DFT results

| compound | space group | system | functional | remark | result | measured |
|---|---|---|---|---|---|---|
| Mo₆MnFeAl₄C₄ | Cm | +1.6% strain applied along the [010] axis | MACE-MPA-0 (machine-learned potential) | - | cell volume per atom 12.6 Å³/atom | - |
| TiCo₂Sn | P4/mmm | -0.5% (001) biaxial strain | MACE-MPA-0 (machine-learned potential) | - | cell volume per atom 14.1 Å³/atom | unstrained TiCo2Sn (Fm-3m): volume 13.91 Å³/atom (diffraction) |
| RbVBr6 | F-43m | +4.5% uniaxial strain along [001], other dimensions held | mTASK | - | calculated minimum vertical band gap 0.995 eV | - |
| Cr₃Ge | Fm-3m | - | r2SCAN meta-GGA | - | cell volume per atom 13.2 Å³/atom | - |
| CaGeP₂O₈ | C2/c | - | DFT (PBEsol) | - | E_onset (α = 10 μm⁻¹) 5.437 eV; reflectance R at λ = 589 nm 8.332 %; refractive index at 589 nm 1.812; k (589 nm) 0.000; refractive index at 193 nm 1.994; k (193 nm) 0.294 | - |
| SrCaCd4Al4N8 | P1 | - | DFT (PBEsol) | - | mass per unit volume 5.479 g cm⁻³; mean nearest-neighbor separation 2.033 angstrom; a 6.245 angstrom; b 6.263 angstrom; cell parameter along the c axis 6.649 angstrom; average Cd-site bond length (4 nearest neighbors) 2.298 angstrom | - |
| W₂Nb₂CN | P3m1 | - | r2SCAN meta-GGA | - | mass per unit volume 12.21 g cm⁻³; mean nearest-neighbor separation 2.145 angstrom; a 3.100 angstrom; cell parameter along the c axis 9.469 angstrom; average W-site bond length (3 nearest neighbors) 2.135 angstrom | - |
| B₂PN | Amm2 | - | rev-vdW-DF2 | - | min. optical phonon freq. at Γ (imag. as negative) 121.9 1/cm; E_onset (α = 10 μm⁻¹) 1.821 eV; reflectance R at λ = 589 nm 34.26 %; refractive index at 589 nm 3.629; k (589 nm) 0.807; refractive index at 193 nm 2.255 | - |
| tellurium hexafluoride | Im-3m | under an applied pressure of 6 GPa | rev-vdW-DF2 | - | min. optical phonon freq. at Γ (imag. as negative) -120.7 1/cm | - |
| glaserite-type K₃ErV₂O₈ | P-3m1 | - | mBEEF | doubtful: it includes the strain energy of another functional's geometry | formation energy -2.83 eV per atom | - |
| Fe₄Co₄PtNi | Amm2 | - | SevenNet-l3i5 (machine-learned potential) | - | min. optical phonon freq. at Γ (imag. as negative) 52.71 1/cm | - |
| ScTaCo | P4/nbm | with the lattice vectors of TaNbCo | r2SCAN+rVV10 | - | mean density of states in a window of roughly ±0.4 eV centred on EF 1.051 states/eV per atom | - |
| NbPtAg₃Pd | P1 | - | HSE06 hybrid DFT | doubtful: it includes the strain energy of another functional's geometry | formation energy -0.10 eV per atom | - |
| Nb₂SbO₇F | Cmmm | +3% biaxial (001) strain at constant perpendicular cell length | DFT (PBEsol) | - | electron effective mass m* 0.27 mₑ | - |
| CoAu3 | Pm-3m | - | DFT (PBEsol) | not the ground state | stiffness matrix element C44 22.64 GPa; largest atomic spin magnetic moment 1.754 μB; Poisson's ratio from the Hill-averaged bulk and shear moduli 0.467 | - |
| Zr6FeGa5 | Immm | - | DFT (PBEsol) | - | formation energy -0.49 eV per atom | - |